CsKIn2Pb2 (P4mm), +1.12% shear strain between [100] and [001] by MACE-MPA-0 (machine-learned potential) → lowest zone-centre optic mode frequency (negative when imaginary) 36.66 1/cm
AgAsSe2 (R3m) by DFT (PBEsol) → mean atomic volume 20.9 Å³/atom; vs observed: AgAsSe2 (R-3m): volume = 22.54 Å³/atom (diffraction)
CsNdO2 (R-3m) by SevenNet-0+D3(BJ) (machine-learned potential) (remark: without LO-TO splitting) → highest-frequency Γ mode without LO–TO splitting 417 1/cm
AlGe2Sb (I-42d), biaxial ε∥ = +1.6%, (001) plane by DFT-LDA → mean atomic volume 25.9 Å³/atom
CaPtPb2O6 (Cmmm), +1.5% [100] uniaxial strain by DFT-LDA → elastic strain energy 1.578 meV/atom, σ_uniaxial (tensile > 0) 2.382 GPa
SrMnRhP2 (I-4m2) by DFT (PBEsol) (remark: without LO-TO splitting) → highest-frequency Γ mode without LO–TO splitting 400 1/cm
W2SnSe3S2Te (Cm) by HSE06 hybrid DFT → calculated electronic band gap 0.61 eV
ordered Mg0.4Zn0.6Te (I-4m2) by HSE06 hybrid DFT → calculated electronic band gap 2.47 eV